compound & symmetry & system & experiment & theory & remark & result \\
\hline
Cd2 Cu1 Ni1 Zn2 & Amm2, orthorhombic & - & - & r2SCAN+rVV10 & - & D$_{calc}$ 9.12 g/cm³; energy relative to competing phases 33 meV atom⁻¹; energy of cohesion 2.61 eV atom⁻¹; density of states at the Fermi level 0.29 per eV per atom \\
Cs4(CN)Cl3 & Aem2 & - & - & DFT-r2SCAN & - & mean atomic volume 32.3 Å^3/atom \\
PtTiF7 & P-1 & - & - & r2SCAN+rVV10 & - & formation energy -2.58 eV atom⁻¹ \\
Mn8 Sc1 Ti3 & R3m, rhombohedral & - & - & DFT-r2SCAN & - & largest atom-resolved magnetic moment 2.94 μB; net magnetization 0.49 T; Fermi-level spin polarization magnitude 20 % \\
Ge1 Ni3 S5 & P3m1, trigonal & - & - & r2SCAN+rVV10 & - & D$_{calc}$ 4.57 g/cm³; energy relative to competing phases 28 meV atom⁻¹; energy of cohesion 4.25 eV atom⁻¹; density of states at the Fermi level 0.04 per eV per atom \\
Al3 Ca2 Mn1 & P4$_{3}$32, cubic & - & - & PBEsol+DMFT at 600 K with a fixed double counting & - & smaller of the magnetic-ion shares of the valence and conduction band edge states in DMFT, taken as 0 when no gap exists or a wide band sets it 0.00 %; average long-lived magnetic moment of the Mn atoms from DMFT 3.30 μB \\
GeRu2O7 & P-1 & - & - & r2SCAN+rVV10 & the magnetic order is undecided & net magnetization 0.20 μB per atom \\
ordered HgTe$_{0.5}$Se$_{0.5}$ & P2/m, monoclinic & - & - & r2SCAN+rVV10 & - & D$_{calc}$ 8.31 g/cm³; energy of cohesion 1.85 eV atom⁻¹ \\
CaZnHf2N4 & P3m1 & - & - & DFT-r2SCAN & - & net magnetization 0.00 μB per atom \\
Al4 Lu1 Mn2 & I4/mmm, tetragonal & - & - & DFT-r2SCAN & - & D$_{calc}$ 5.75 g/cm³; energy relative to competing phases 73 meV atom⁻¹; energy of cohesion 3.94 eV atom⁻¹; density of states at the Fermi level 0.47 per eV per atom \\
Fe1 Ga1 O6 Sc2 & Pna2$_{1}$, orthorhombic & - & - & r2SCAN+U & - & formation energy -2.92 eV atom⁻¹ \\
Ni3 Sn1 Te4 & P$\bar{3}$m1, trigonal & - & - & r2SCAN+rVV10 & - & largest atom-resolved magnetic moment 0.74 μB; net magnetization 0.00 T; Fermi-level spin polarization magnitude 0.00 % \\
Mn1 N5 Y4 & P$\bar{1}$, triclinic & - & - & DFT-r2SCAN & - & formation energy -1.64 eV atom⁻¹ \\
Cd1 Cu1 Ir1 Ru1 Sc4 & P4/mmm, tetragonal & - & - & r2SCAN+rVV10 & - & net magnetization 0.00 μB per atom \\
Mn3CoGe & P213 & (210) surface & - & DFT-r2SCAN & - & surface energy 1.71 J/m2 \\
Mg1 Mn1 N2 & I$\bar{4}$2d, tetragonal & (110) slab & - & DFT-r2SCAN & - & vacuum work function 4.29 eV \\
S5 W2 & R3m, rhombohedral & - & - & r2SCAN+rVV10 & - & D$_{calc}$ 6.17 g/cm³; energy relative to competing phases 198 meV atom⁻¹; energy of cohesion 5.18 eV atom⁻¹ \\
Co2 Rh1 & Fd$\bar{3}$m, cubic & (111) slab & - & DFT-r2SCAN & - & surface energy 2.49 J/m2 \\
Fe1 Rh2 Sn2 Ti2 & R3m, rhombohedral & - & - & DFT-r2SCAN & - & compression modulus 130 GPa \\
α-alumina & - & - & volume 8.47 Å³/atom (diffraction) & DFT-r2SCAN & - & mean atomic volume 8.5 Å^3/atom \\
F2 O3 Si2 & P6mm, hexagonal & - & - & DFT-r2SCAN & - & shear modulus of elasticity 20 GPa; E 51 GPa \\
Ta4CoC2 & Cmcm & - & - & DFT-r2SCAN & - & largest atom-resolved magnetic moment 1.06 μB; net magnetization 0.00 T; Fermi-level spin polarization magnitude 0.00 %; magnetic energy difference ΔE = E$_{other}$ − E$_{FM}$ (lowest-energy other order) -10 meV per magnetic atom \\
Ca1 Nb2 S6 & P$\bar{1}$, triclinic & - & - & DFT-r2SCAN & - & largest atom-resolved magnetic moment 0.23 μB; net magnetization 0.00 T; magnetic energy difference ΔE = E$_{other}$ − E$_{FM}$ (lowest-energy other order) -5 meV per magnetic atom \\
CaMn3O4 & Pmn21 & - & - & DFT-HSE06 & - & calculated smallest valence-to-conduction band separation at the same k-point 2.24 eV \\
Al4 Cr4 Nb1 V3 & P$\bar{3}$m1, trigonal & (01$\bar{1}$4) slab & - & DFT-r2SCAN & - & vacuum work function 4.56 eV \\
Li1 Mn1 S3 Ta1 & P3m1, trigonal & - & - & DFT-r2SCAN & - & formation energy -1.26 eV atom⁻¹ \\
Ta5NbC4 & C2/m & - & - & DFT-r2SCAN & - & compression modulus 273 GPa \\
Gd2 O5 Zr1 & Cmcm, orthorhombic & - & - & DFT-r2SCAN & - & energy lowering from the most stable collinear to a spiral spin structure 0.0 meV per magnetic atom; angle away from parallel or antiparallel alignment for the spiral's nearest rotating spins 0.00 °; spin rotation per unit length along the spiral propagation direction 0 ° per nm \\
Ba1 Mn3 S4 & P3$_{1}$21, trigonal & - & - & DFT-r2SCAN & the magnetic order is undecided & largest atom-resolved magnetic moment 4.17 μB; net magnetization 0.10 T; magnetic energy difference ΔE = E$_{other}$ − E$_{FM}$ (lowest-energy other order) -152 meV per magnetic atom \\
In1 Mg2 O6 Ru1 & R3, rhombohedral & - & - & DFT-r2SCAN & - & shear modulus of elasticity 78 GPa; E 201 GPa \\
SiS2 & Pna21 & no spin & SiS2 (Ibam): cohesive energy 4.21 eV per atom (heats of formation); SiS2 (orthorhombic, Ibam): density 2.02 g/cm³ & r2SCAN+rVV10 & - & D$_{calc}$ 2.38 g/cm³; energy of cohesion 4.38 eV atom⁻¹ \\
Sr2ZnSiS5 & Cc & - & - & DFT-r2SCAN & - & D$_{calc}$ 3.27 g/cm³; energy relative to competing phases 84 meV atom⁻¹; energy of cohesion 4.27 eV atom⁻¹ \\